DFT results

With PET-OMAD-S (machine-learned potential), we obtain for monoclinic Cu2ZnIn2Se3S2 in Cm an atomic volume of 22.3 Å3/atom. With BEEF-vdW, we obtain for tetragonal MgSc2In in P4/mmm an atomic volume of 22.8 Å3/atom. Calculations on rhombohedral Ag2ZrCl6 in R-3 (ε_biax = -1% in the (0001) plane) with PET-MAD-S 1.6+D3(BJ) (machine-learned potential) yield an atomic volume of 24.2 Å3/atom. With PBEsol, we obtain for cubic Rb2CaZnF6 in Fm-3m an atomic volume of 15.5 Å3/atom. Calculations on monoclinic Cd5ZnTe2S2Se2 in Cm with Stillinger-Weber (force field) yield an atomic volume of 27.6 Å3/atom. With r2SCAN, we obtain for trigonal SrBi2S6 in P-31m an atomic volume of 28.2 Å3/atom. Calculations on tetragonal Ag2AuTlTiSe4 in P-42m with mBEEF yield an atomic volume of 28.6 Å3/atom. With LDA, we obtain for rhombohedral Ag2Ni3In in R-3m an atomic volume of 13.8 Å3/atom. With MACE-MPA-0+D3(BJ) (machine-learned potential), we obtain for trigonal Ga3P2As in P3m1 an atomic volume of 21.1 Å3/atom. Calculations on GeInSbSe in P3m1 with r²SCAN+D3(BJ) yield an atomic volume of 29.6 Å3/atom. With r2SCAN, we obtain for TaNb2Mo3 in Cmmm an atomic volume of 16.7 Å3/atom. Experimentally, NaO3 (Imm2) has a volume of 13.33 Å³/atom (diffraction). With PET-OMat-S (machine-learned potential), we obtain for monoclinic sodium ozonide (NaO3) in P21 an atomic volume of 14.1 Å3/atom. With PET-OMat-S (machine-learned potential), we obtain for trigonal GaBNP in P3m1 (ε_biax = -3% in the (10-10) plane) an atomic volume of 11.5 Å3/atom. Calculations on rhombohedral HgPb3Se3Te in R3m (at 6 GPa) with B1WC yield an atomic volume of 24.2 Å3/atom. Calculations on monoclinic Pd5Sn in C2/m with HSE06 yield an atomic volume of 15.6 Å3/atom. With rSCAN, we obtain for cubic Ir2ZnGa in Fm-3m an atomic volume of 13.7 Å3/atom. Calculations on monoclinic PdAu2 in C2/m with PBEsol yield an atomic volume of 16.1 Å3/atom. Calculations on orthorhombic CoBiTe in Pmn21 with LDA yield an atomic volume of 21.5 Å3/atom. With HSE06, we obtain for tetragonal Nb10ReNi in I4/mmm an atomic volume of 16.9 Å3/atom. With vdW-DF3-opt2, we obtain for HgSn in Pm-3m an atomic volume of 25.6 Å3/atom. With PBEsol+D3, we obtain for Mg2CuAlSe4 in I-42m (+3% biaxial strain in the (100) plane) an atomic volume of 23.8 Å3/atom. Calculations on rhombohedral ordered BiTe0.5S0.5 in R3m with r2SCAN yield an atomic volume of 28.8 Å3/atom. With BEEF-vdW, we obtain for Ba2Ag5BiSe5S in Cm an atomic volume of 27.2 Å3/atom. Calculations on cubic SrBaAgBi in F-43m with PBEsol yield an atomic volume of 33.2 Å3/atom.